DFT results

Experimentally, unstrained CaSO4 (Cmcm) has a volume of 12.73 Å³/atom (diffraction). At the MACE-MPA-0 (machine-learned potential) level, anhydrite (calcium sulfate) [Cmcm] (-1.6% uniaxial strain along [100]) shows a volume per atom of 13 Å³/atom.
According to DFT (PBE), rhombohedral Al2AsSb [R3m] (+1% biaxial strain in the (11-20) plane) has a softest optical mode frequency at q = 0 (negative if unstable) of 60.93 cm⁻¹.